{"formula": "LaVO3", "sg": "Imma, #74", "experiment": "LaVO3 (Pnma): volume = 12.08 Å³/atom (diffraction)", "xc": "GGA-PBEsol", "cell volume per atom [A^3/atom]": 12}
{"formula": "W4FeNiB4", "sg": "C2/m, #12", "case": "ε_biax = +3% in the (100) plane", "xc": "GGA-PBEsol", "cell volume per atom [A^3/atom]": 11}
{"formula": "D03 Cu3Al", "xc": "DFT-LDA", "cell volume per atom [A^3/atom]": 12}
{"formula": "ordered Si0.125Ge0.875", "sg": "P3m1, #156", "case": "uniaxial strain ε = -4.5% along [0001]", "xc": "GGA-PBEsol", "cell volume per atom [A^3/atom]": 22}
{"formula": "KCd13", "sg": "Fm-3c, #226", "experiment": "volume = 23.39 Å³/atom (diffraction)", "xc": "GGA-PBEsol", "cell volume per atom [A^3/atom]": 23}
{"formula": "In2Ga2SeTe3", "sg": "Fmm2", "case": "at 1.5 GPa", "xc": "LAK", "cell volume per atom [A^3/atom]": 31}
{"formula": "rhombohedral Bi2Se3", "sg": "R-3m, #166", "case": "external pressure of 6 GPa", "experiment": "Bi2Se3 (R-3m) at ambient pressure: volume = 28.38 Å³/atom (diffraction)", "xc": "GFN1-xTB (tight binding)", "cell volume per atom [A^3/atom]": 24}
{"formula": "ZnSiS3", "sg": "Cc, #9", "case": "uniaxial strain ε = +3% along [001]", "xc": "GGA-PBEsol", "cell volume per atom [A^3/atom]": 21}
{"formula": "NbMo3Se8", "sg": "Pmm2, #25", "xc": "GFN1-xTB (tight binding)", "remark": "doubtful: it relaxed to a cell whose proportions differ from the given one's by over 8%", "cell volume per atom [A^3/atom]": 19}
{"formula": "Sc5InN6", "sg": "Cmmm, #65", "case": "ε_biax = -1% in the (100) plane", "xc": "GGA-PBE", "cell volume per atom [A^3/atom]": 12}
{"formula": "CdHg4Te5", "sg": "I-4m2", "xc": "SevenNet-0+D3(BJ) (machine-learned potential)", "cell volume per atom [A^3/atom]": 35}
{"formula": "NaMnOF3", "sg": "P21, #4", "xc": "PBE+U", "cell volume per atom [A^3/atom]": 12}
{"formula": "ZrWSi4", "sg": "Amm2, #38", "xc": "PET-OMat-S (machine-learned potential)", "cell volume per atom [A^3/atom]": 15}
{"formula": "KLaRu2Se6", "sg": "P4/mmm", "xc": "SevenNet-l3i5 (machine-learned potential)", "cell volume per atom [A^3/atom]": 24}
{"formula": "CsLiNb2O6", "sg": "R3", "xc": "DFT-LDA", "remark": "doubtful: this method may have relaxed the cell to another structure than the given one", "cell volume per atom [A^3/atom]": 16}
{"formula": "ordered In0.5Ga0.5N", "sg": "P3m1, #156", "case": "ordered P3m1 structure with 25% unlike-atom pairs", "xc": "GFN1-xTB (tight binding)", "cell volume per atom [A^3/atom]": 15}
{"formula": "TiV2NbO8", "sg": "Pmmm, #47", "case": "uniaxial strain ε = -1.6% along [100]", "xc": "GGA-PBE", "cell volume per atom [A^3/atom]": 11}
{"formula": "NiPt", "sg": "P-6m2, #187", "xc": "vdW-DF-C09", "cell volume per atom [A^3/atom]": 13}
{"formula": "Nb", "sg": "Im-3m", "experiment": "volume = 17.98 Å³/atom (diffraction)", "xc": "GGA-PBEsol", "cell volume per atom [A^3/atom]": 17}
{"formula": "SrMgSe2", "sg": "R-3m, #166", "case": "ε_biax = +0.75% in the (0001) plane", "xc": "GGA-PBE", "cell volume per atom [A^3/atom]": 26}
{"formula": "TiSiO4", "sg": "P-3m1, #164", "case": "external pressure of 4 GPa", "xc": "GGA-PBE", "cell volume per atom [A^3/atom]": 20}
{"formula": "La4Se3S2O2", "sg": "Amm2", "case": "at 0.5 GPa", "xc": "AM05", "cell volume per atom [A^3/atom]": 24}
{"formula": "S", "sg": "P3121, #152", "case": "ε_biax = +0.8% in the (11-20) plane", "experiment": "unstrained S (Fddd): volume = 25.32 Å³/atom (diffraction)", "xc": "r²SCAN+D4", "cell volume per atom [A^3/atom]": 26}
{"formula": "CsCl-type SrCd", "experiment": "volume = 32.07 Å³/atom (diffraction)", "xc": "GGA-PBE", "cell volume per atom [A^3/atom]": 34}
{"formula": "TaRu", "sg": "P4/mmm, #123", "case": "ε_biax = +1% in the (110) plane", "experiment": "unstrained TaRu (P4/mmm): volume = 15.37 Å³/atom (diffraction)", "xc": "GGA-PBE", "cell volume per atom [A^3/atom]": 16}
{"formula": "LuNbO4", "sg": "P2/c", "xc": "r²SCAN", "cell volume per atom [A^3/atom]": 12}
{"formula": "ordered SnZr0.5Ti0.5O3", "sg": "P4mm, #99", "xc": "GGA-PBE", "cell volume per atom [A^3/atom]": 14}
{"formula": "YScInN3", "sg": "I4mm, #107", "xc": "DFT-LDA", "cell volume per atom [A^3/atom]": 12}
{"formula": "ScAlBN3", "sg": "P3m1", "xc": "PET-OMat-S (machine-learned potential)", "cell volume per atom [A^3/atom]": 10}
{"formula": "ordered Hf0.25Zr0.25Ti0.5O2", "sg": "Cm, #8", "xc": "PET-MAD-S 1.6 (machine-learned potential)", "cell volume per atom [A^3/atom]": 13}
{"formula": "BaPt5", "sg": "P6/mmm", "case": "+1% biaxial strain in the (11-20) plane", "xc": "GGA-PBEsol", "cell volume per atom [A^3/atom]": 19}
{"formula": "ordered PtS0.5Se1.5", "sg": "Pm, #6", "case": "ordered Pm structure with 42% unlike-atom pairs", "xc": "rev-vdW-DF2", "cell volume per atom [A^3/atom]": 20}